[r2SCAN meta-GGA] hexagonal BeO (space group P6_3/m), external pressure of 3 GPa: volume = 8.0 Å³/atom; vs experiment: BeO (P63mc) at ambient pressure: volume 6.90 Å³/atom (diffraction)
[DFT (PBEsol)] rhombohedral Hg7Se6Te (space group R3m), external pressure of 1 GPa: volume = 29.1 Å³/atom
[r²SCAN+SOC] W4CuAl3 (space group P3m1): volume = 15.2 Å³/atom
[rSCAN] rhombohedral CaNi2Ga (space group R-3m): volume = 17.8 Å³/atom
[r²SCAN+D3(BJ)-ATM] tetragonal Rb2ZnSnTe4 (space group I-42m): volume = 35.0 Å³/atom
[DFT (PBEsol)] orthorhombic Ca2AlSi (space group Amm2): volume = 25.2 Å³/atom
[PET-OMat-S (machine-learned potential)] 15R-SiC, external pressure of 15 GPa: volume = 9.9 Å³/atom; vs experiment: SiC (P3m1) at ambient pressure: volume 10.35 Å³/atom (diffraction)
[vdW-DF3-opt1] Ti6InGaN2 (space group Fm-3m): volume = 13.9 Å³/atom
[r2SCAN meta-GGA] rhombohedral BaSrAsI (space group R3m), +1.6% (11-20) biaxial strain: volume = 40.0 Å³/atom
[r2SCAN meta-GGA] trigonal RbGaPH (space group P3m1): volume = 21.3 Å³/atom
[r2SCAN meta-GGA] tetragonal ordered Mg0.5Zn0.5Te (space group P-4m2): volume = 31.1 Å³/atom
[MACE-MPA-0 (machine-learned potential)] YAl3O6 (space group R-3): volume = 10.8 Å³/atom
[r²SCAN+rVV10] SrCo2Al9 (space group P6/mmm): volume = 17.3 Å³/atom
[r2SCAN meta-GGA] trigonal YAgSe2 (space group P-3m1): volume = 24.1 Å³/atom
[HSE12] tetragonal CaRuPtSi2 (space group I-4m2): volume = 16.7 Å³/atom
[PET-MAD-S 1.6 (machine-learned potential)] monoclinic Ba3HfTi2P6 (space group C2/m): volume = 23.4 Å³/atom
[DFT (PBEsol)] monoclinic Ca2Zn3Se3TeS (space group Cm): volume = 24.8 Å³/atom
[r2SCAN meta-GGA] orthorhombic Ag2CdTiS2Te2 (space group Fmm2): volume = 27.5 Å³/atom
[DFT (PBEsol)] orthorhombic Cs2HgClBr3 (space group Immm), +1% (100) biaxial strain: volume = 37.8 Å³/atom
[PET-MAD-S 1.6 (machine-learned potential)] Rh2O3(II)-type Ga2O3: volume = 9.4 Å³/atom; vs experiment: Ga2O3 (C2/m): volume 10.44 Å³/atom (273 K, diffraction)
[PET-OMat-S (machine-learned potential)] D03 Fe3Si: volume = 10.9 Å³/atom; vs experiment: volume 11.34 Å³/atom (diffraction)
[AM05] cubic Mn2IrIn (space group F-43m) (remark: not the ground state): volume = 15.0 Å³/atom
[DFT (PBEsol)] hexagonal BaPt2Cu3 (space group P6/mmm): volume = 17.3 Å³/atom
[vdW-DF3-opt2] tetragonal NaF (space group I4/mmm): volume = 16.5 Å³/atom; vs experiment: NaF (Fm-3m): volume 12.44 Å³/atom (303 K, diffraction)